ordered Ga0.5Al0.5N in No. 31
functional: r2SCAN meta-GGA
volume: 10.9 Å³ per atom

lithium metasilicate in No. 36, -1.2% biaxial strain in the (001) plane
functional: rev-vdW-DF2
hole mass (harmonic mean over directions): 2.642 m_e
energy relative to the unstrained cell: 1.429 meV/atom
mean in-plane stress, positive in tension: -1.956 GPa

Hf2ZrTiSi4 in Pm
functional: DFT (PBE)
density of states within about 0.2 eV of the Fermi level: 0.255 states/eV per atom

gadolinium europium oxide Gd2EuO3 in No. 44, +4.5% uniaxial strain along [100], other dimensions held
functional: r2SCAN meta-GGA
net moment: 0.00 μB per atom

sodium strontium tin oxide Na2SrSnO4 in No. 187, +1.6% uniaxial strain along [0001]
functional: DFT (PBE)
remark: doubtful
hole mass (harmonic mean over directions): 2.861 m_e

orthorhombic silicon diselenide, -1.5% biaxial strain in the (001) plane
functional: r2SCAN+D3(BJ)
volume: 27.2 Å³ per atom
lab value: unstrained SiSe2 (Ibam): volume = 28.28 Å³/atom (diffraction)

beryllium cadmium zinc selenide BeCd2ZnSe4 in No. 6, -0.75% biaxial strain in the (100) plane
functional: PBE+D3
hole mass (harmonic mean over directions): 0.278 m_e

tantalum niobium carbide Ta3Nb4C7 in No. 12
functional: DFT (PBE)
volume: 11.3 Å³ per atom

barium strontium zirconium oxide BaSrZr2O6 in No. 25
functional: DFT (PBEsol)
remark: doubtful
hole mass (harmonic mean over directions): 1.410 m_e

rock-salt sodium fluoride, -2% uniaxial strain along [110]
functional: DFT (PBE)
remark: without LO-TO splitting
top optical phonon: 241 cm⁻¹
lab value: unstrained NaF (Fm-3m): highest zone-centre phonon = 250.5 cm⁻¹

Be-Fe-Al compound Be5Fe2Al4 in No. 12, -3.6% biaxial strain in the (001) plane
functional: SevenNet-l3i5 (machine-learned potential)
volume: 10.9 Å³ per atom

HfZrO4 in P-4m2, +1.5% biaxial strain in the (001) plane
functional: SevenNet-0+D3(BJ) (machine-learned potential)
energy relative to the unstrained cell: 8.373 meV/atom
mean in-plane stress, positive in tension: 7.899 GPa

L12 MnZn3 in Pm-3m
functional: DFT (PBE)
remark: not the ground state
net moment: 0.66 μB per atom

barium niobium tin oxide Ba2NbSnO6 in No. 123
functional: MACE-MPA-0 (machine-learned potential)
volume: 14.9 Å³ per atom

strontium manganese thallium oxide Sr2MnTl2O6 in No. 139
functional: r2SCAN meta-GGA
largest spin moment on one atom: 3.600 μB

B2 RuGa in Pm-3m
functional: rev-vdW-DF2
elastic constant C44: 107.6 GPa
Poisson's ratio (Hill average): 0.308
longitudinal speed of sound in a polycrystal: 5.654 km/s
transverse speed of sound in a polycrystal: 2.978 km/s
elastic Debye temperature: 412.5 K

vanadium tantalum carbide VTaC2 in No. 166
functional: DFT (PBEsol)
lattice constant a: 3.056 Å
lattice constant c: 14.77 Å
density: 10.67 g/cm³
mean distance to the nearest neighbour: 2.134 Å

cesium lead fluoride Cs2PbF6 in No. 225
functional: DFT (PBE)
mean electron mass: 1.26 electron masses

niobium molybdenum nitride NbMoN2 in No. 187, at 15 GPa
functional: DFT (PBEsol)
density of states within about 0.2 eV of the Fermi level: 0.352 states/eV per atom

fluorite-type Al2Cu, at 5 GPa
functional: PET-OMat-S (machine-learned potential)
remark: without LO-TO splitting
top optical phonon: 300 cm⁻¹

Ca3MnGe2O8 in No. 15
functional: PBE+U
volume: 13.5 Å³ per atom

palladium cadmium antimonide Pd3Cd3Sb2 in No. 6, +3% biaxial strain in the (010) plane
functional: DFT-LDA
density of states at the Fermi level: 0.419 states/eV per atom
energy relative to the unstrained cell: 9.879 meV/atom
mean in-plane stress, positive in tension: 2.497 GPa

FeBF5 in No. 85
functional: r2SCAN meta-GGA
largest spin moment on one atom: 3.700 μB

Lu2CoAl8 in P4/mmm, +1.5% shear strain between [100] and [001]
functional: DFT (PBEsol)
density of states within about 0.4 eV of the Fermi level: 0.319 states/eV per atom
energy relative to the unstrained cell: 0.861 meV/atom
shear stress: 1.079 GPa

barium strontium hafnium oxide BaSrHf2O6 in No. 225
functional: rSCAN
remark: doubtful
hole mass (harmonic mean over directions): 1.241 m_e

cadmium tin aluminum oxide CdSnAl4O8 in No. 12
functional: DFT (PBE)
calculated smallest direct gap: 1.344 eV

ordered Zr0.5Ti0.5O2 in No. 119, -2.4% uniaxial strain along [110]
functional: rigid-ion Morse (force field)
volume: 12.8 Å³ per atom

MnSe in P63/mmc, +3.6% biaxial strain in the (11-20) plane
functional: RPBE
remark: not the ground state
density of states within about 0.2 eV of the Fermi level: 0.617 states/eV per atom
mean Fermi velocity: 4.163 10⁵ m/s
spin polarisation near the Fermi level: 6.21 %
largest spin moment on one atom: 3.771 μB

VAsBr in P3m1, -2% uniaxial strain along [1-100]
functional: PBE+D3(BJ)
volume: 19.2 Å³ per atom

ScInSi2O7 in No. 5, at 12 GPa
functional: HSE06 hybrid DFT
calculated band gap: 5.81 eV

GeHg2SnO5 in No. 156, at 1.5 GPa
functional: WC
calculated band gap: 0.00 eV

LiInO2 in P4/nmm
functional: r2SCAN+D3(BJ)
remark: doubtful: it includes the strain energy of another functional's geometry
energy of formation: -1.84 eV per atom